Crystal & Symmetry & System & Theory & Remark & Result & observed \\
\hline
α-chromium & - & - & MACE-MPA-0 (machine-learned potential) & - & modulus of rigidity (Hill average) 136.6 GPa; E_Hill 334.4 GPa; c11 461.6 GPa; c12 71.71 GPa; c44 107.3 GPa; Poisson's ratio (Voigt–Reuss–Hill average) 0.224 & shear modulus = 115 GPa (handbook value), Young's modulus = 279 GPa (bcc), C11 = 350 GPa (bcc), C12 = 66 GPa (single crystal), C44 = 99 GPa (bcc, 298 K), Poisson's ratio = 0.21 (isotropic) \\
NbCuO3 & #167 & -2% [11-20] uniaxial strain & PBE & - & E(ε) − E(0) 1.664 meV/atom; uniaxial stress (+ tensile, − compressive) -2.228 GPa & - \\
ReMoSe4 & - & two-dimensional structure, +3% in-plane biaxial strain & revPBE & - & DOS within ~0.2 eV of EF 0.558 states/eV per atom & - \\
PtHfGe & #189 & under 2 GPa pressure & PBEsol & - & unit-cell parameter a 6.667 Å; unit-cell parameter c 3.857 Å; density 14.97 g/cm³; mean nearest-neighbour distance 2.597 Å; average distance from the Pt site to its 12 nearest neighbors 2.865 Å & - \\
Ta2CuP3F3 & #8 & - & PBE+D3(BJ) & - & density 6.522 g/cm³; mean nearest-neighbour distance 2.156 Å; unit-cell parameter a 13.33 Å; cell parameter along the b axis 2.736 Å; unit-cell parameter c 8.738 Å; β (conventional cell) 113.2 degrees & - \\
Na2O (sodium oxide) & #194 & - & PBE+D4 & - & theoretical smallest direct gap 1.621 eV & - \\
Rh6B2Sn5 & P-62m & +1.6% uniaxial strain along [11-20] & rSCAN & - & DOS within ~0.4 eV of EF 0.284 states/eV per atom & - \\
Fe (iron) & #225 & +0.8% (001) biaxial strain & PBEsol & doubtful & DOS within ~0.2 eV of EF 1.647 states/eV per atom; ⟨vF⟩ 3.701 10⁵ m/s; E(ε) − E(0) 1.764 meV/atom; mean biaxial stress (tension positive) 3.686 GPa & - \\
B20 RuGe & P213 & - & HSE06@PBE & - & theoretical E_gap 0.3 eV & band gap = 0.15 eV (B20 cubic, ceramic, electrical resistivity) \\
Cu4InGa3O8 & C2/m & +1.6% biaxial strain in the (001) plane & LDA & - & cell volume per atom 11 Å³/atom & - \\
ordered Si0.5Ge0.5 & #194 & +2.4% [11-20] uniaxial strain & LDA & doubtful: the gap is so narrow that the bands may be crossed or inverted & theoretical E_gap 0.1 eV & Si0.5Ge0.5 (alloy, amorphous): optical gap = 1.45 eV (film, hydrogenated a-Si,Ge:H, about 50 at.% Ge, glow discharge, Tauc plot) \\
Ta2Zn4O9 & #165 & +2% (10-10) biaxial strain & LDA & - & unit-cell parameter c 14.29 Å; density 7.853 g/cm³; smallest first-neighbour distance of tantalum 1.882 Å; longest Ta–neighbour distance in the first coordination sphere 2.147 Å; strain along the (10-10) plane normal -1.937 % & - \\
AlPS4 (aluminum thiophosphate) & #23 & +2.4% (001) biaxial strain & MACE-MPA-0+D3(BJ) (machine-learned potential) & doubtful: it relaxed to a cell whose proportions differ from the given one's by over 8% & cell volume per atom 25 Å³/atom & unstrained AlPS4 (P222): volume = 23.99 Å³/atom (diffraction) \\
MoP & P63/mmc & - & LDA & doubtful: it includes the strain energy of another functional's geometry & formation enthalpy -0.7 eV atom⁻¹ & - \\
ordered In0.25Ga0.25Al0.5N & #8 & (001) in-plane biaxial strain of +1.6%, no out-of-plane cell relaxation & PBE+D3(BJ) & - & theoretical E_gap 1.7 eV & - \\
WMo3N4 & Pmm2 & - & PBEsol & - & DOS within ~0.4 eV of EF 0.536 states/eV per atom; energy per atom referenced to the Fmm2 atomic arrangement -0.413 meV/atom & - \\
ordered GeS0.5Se0.5 & - & two-dimensional structure, uniaxially strained by +2% along a shortest lattice vector & HSE06 & - & theoretical smallest direct gap 1.485 eV & - \\
Al2Nb3Ti3C4 & #156 & +1% [11-20] uniaxial strain & PET-MAD-S 1.6 (machine-learned potential) & - & cell volume per atom 13 Å³/atom & - \\
anatase titanium dioxide & - & - & PBE & - & me* 0.58 m₀ & electron mass = 1 m_e (anatase, smallest effective mass, slightly oxygen-deficient) \\
L1₁-ordered CuPt & - & - & EAM (force field) & - & cell volume per atom 13 Å³/atom & - \\
InGaPSb & R3m & - & PET-OMat-S (machine-learned potential) & - & modulus of rigidity (Hill average) 29.28 GPa; E_Hill 73.56 GPa; c11 95.83 GPa; c12 31.93 GPa; c13 23.10 GPa; c33 105.0 GPa & - \\
β-gallium oxide & - & - & PBEsol & - & formation enthalpy -1.9 eV atom⁻¹ & formation enthalpy = -1080 kJ/mol (298 K) \\
Zn3S4 & #227 & - & PBE & - & density 4.055 g/cm³; mean nearest-neighbour distance 2.375 Å; unit-cell parameter a 10.21 Å; average distance from the Zn site to its first coordination shell 2.445 Å & - \\
ordered MoSe1.5Te0.5 & #156 & (0001) in-plane biaxial strain of +2.4%, no out-of-plane cell relaxation & PBE+D2 & - & mh* (harmonic average over directions) 0.934 m₀ & - \\